First-principles data

CHGNet 0.3.0 (machine-learned potential) run on zinc-blende AlAs (space group F-43m), -1.5% uniaxial strain along [110] finished: mean atomic volume = 23.5 Å3/atom; vs observed: unstrained AlAs (F-43m): volume 22.67 Å³/atom (diffraction)
HISS run on AlGa2La2As5 (space group I-4m2) finished: mean atomic volume = 28.6 Å3/atom
r²SCAN run on CaMgSe2 (space group R3m) finished: mean atomic volume = 30.6 Å3/atom
r²SCAN run on CdGe4Te5 (space group I4/mmm) finished: mean atomic volume = 26.9 Å3/atom
PBEsol run on PdSe2 (space group Pa-3), +0.75% biaxial strain in the (001) plane finished: mean atomic volume = 19.5 Å3/atom; vs observed: unstrained PdSe2 (Pbca): volume 21.20 Å³/atom (diffraction)
r²SCAN run on ScAgO2 (space group P63/mmc), at 8 GPa finished: mean atomic volume = 13.1 Å3/atom
PET-OMAD-S (machine-learned potential) run on Cu4HfY (space group P4/mmm) finished: mean atomic volume = 15.7 Å3/atom
rMS-RPBEl run on CsKZnO2 (space group I4mm) finished: mean atomic volume = 26.5 Å3/atom
PBEsol run on ordered GaP0.2As0.8 (space group I-4) finished: mean atomic volume = 22.1 Å3/atom
PET-OMAD-S+D3(BJ) (machine-learned potential) run on Te2Se (space group R3m), (0001) biaxial strain, ε = -2.4% finished: mean atomic volume = 26.3 Å3/atom
optB88-vdW run on CrIrSe (space group Cmcm) finished: mean atomic volume = 18.3 Å3/atom
PET-MAD-S 1.6 (machine-learned potential) run on NbScSrBaO6 (space group Cm), (001) biaxial strain, ε = +0.5% finished: mean atomic volume = 13.7 Å3/atom
SevenNet-0+D3(BJ) (machine-learned potential) run on Li2InGaSe4 (space group I-4), at 6 GPa finished: mean atomic volume = 21.5 Å3/atom
HISS run on ordered In0.25Ga0.5Al0.25P0.75Sb0.25 (space group Cm) finished: mean atomic volume = 23.3 Å3/atom
SevenNet-l3i5 (machine-learned potential) run on beta-Zn2BaAs2 finished: mean atomic volume = 23.9 Å3/atom; vs observed: Zn2BaAs2 (Pnma): volume 23.19 Å³/atom (diffraction)
PET-OMat-S (machine-learned potential) run on MgAl2O4 spinel (space group Fd-3m), -4.5% uniaxial strain along [111] finished: mean atomic volume = 9.5 Å3/atom; vs observed: unstrained MgAl2O4 (Fd-3m): volume 9.45 Å³/atom (diffraction)
PBEsol run on Ti2HfGeO8 (space group C2/m) finished: mean atomic volume = 10.6 Å3/atom
r²SCAN run on OsLaSi3 (space group I4mm) finished: mean atomic volume = 18.4 Å3/atom
LDA run on V2NbC2 (space group R-3m) finished: mean atomic volume = 10.6 Å3/atom
r²SCAN+rVV10 run on AgCoHf4 (space group P4/mmm) finished: mean atomic volume = 18.9 Å3/atom
LDA run on ordered In0.5Ga0.5S0.5Te0.5 (space group Pm), (001) biaxial strain, ε = +1% finished: mean atomic volume = 25.7 Å3/atom
MS0 run on SnTi2 (space group P63/mmc) finished: mean atomic volume = 18.0 Å3/atom; vs observed: volume 17.81 Å³/atom (diffraction)
PBEsol run on ordered Ga0.25Al0.75Sb0.75As0.25 (space group Pmm2) finished: mean atomic volume = 27.4 Å3/atom
HSE06 run on SnInRu2 (space group P4/mmm) finished: mean atomic volume = 16.1 Å3/atom